Computed values

Task: estimate the r2SCAN+D3(BJ) result for 2H-WS2 (P63/mmc) (at 3 GPa).
Answer: calculated band gap 0.93 eV
Experiment gives WS2 (layered van der Waals crystal, P63/mmc) a band gap of 1.4 eV (300 K, ionic liquid-gated ambipolar transistor transfer curves).

Q: What does HSE give for InAl₂BN₄ (P4̄2m)?
A: The calculated band gap is 3.34 eV.

Task: estimate the HISS result for SrTa2O6 (C2/m) (on the lattice of CaTa2O6).
Answer: calculated band gap 6.58 eV
Experiment gives unstrained SrTa2O6 (Pnma) a band gap of 4.4 eV (powder, diffuse-reflection absorption spectroscopy).

Q: What does HSE give for Mo₂CoP (Amm2)?
A: The calculated band gap is 0.00 eV.

Task: estimate the B3PW91 result for Ga₂Se₂Te (I4₁md) (ε_[001] = -1%, uniaxial).
Answer: calculated band gap 2.97 eV

Q: What does HSE give for ZrRh₂Li (P4/mmm)?
A: The calculated band gap is 0.00 eV.

Task: estimate the HSE result for Sc₃Ru₂Cu (P4/mmm).
Answer: calculated band gap 0.00 eV

Q: What does mTASK give for RuAsSe (P2₁/c)?
A: The calculated band gap is 0.79 eV.